C10H4Cl2N4S4 in P21/c, #14
functional: HSE06+D3
calculated smallest direct gap: 2.288 eV

chalcopyrite CuGaSe2 in I-42d, -1.6% biaxial strain in the (110) plane
functional: HSE06
calculated smallest direct gap: 1.496 eV
median energy of the optical transitions: 5.994 eV
energy relative to the unstrained cell: 4.510 meV/atom
mean in-plane stress, positive in tension: -2.145 GPa
experimental value: unstrained CuGaSe2 (I-42d): band gap = 1.65 eV (optical absorption)

PtSn4S10 in P-3m1, #164
functional: HSE06
calculated smallest direct gap: 2.205 eV

Au2HgSiS2Se2 in Fmm2
functional: revM11
calculated smallest direct gap: 4.840 eV

YAl3N4 in R3m
functional: DD-r²SCANH
calculated smallest direct gap: 4.402 eV

Sn2GeSe6 in R-3, #148
functional: optPBE-vdW
calculated smallest direct gap: 0.452 eV

IrTe6Br3 in R-3c, on the lattice of IrTe6I3
functional: HSE06@PBE
calculated smallest direct gap: 1.800 eV

ordered Ga0.5Al0.5P0.5As0.5 in P3m1, #156
functional: PBEsol+D3(BJ)
calculated smallest direct gap: 1.182 eV

Ag6Ge2O7 in P21, #4
functional: HISS
calculated smallest direct gap: 2.140 eV

AuNCO in Pm, on the lattice of AgNCO
functional: evGW0@r²SCAN
calculated smallest direct gap: 1.147 eV
median energy of the optical transitions: 3.873 eV

C6H8N3O5Re in P-1, #2
functional: HSE06+D3(BJ)
calculated smallest direct gap: 4.464 eV

Na4HgP2 in R-3m, #166
functional: vdW-DF-cx
calculated smallest direct gap: 1.117 eV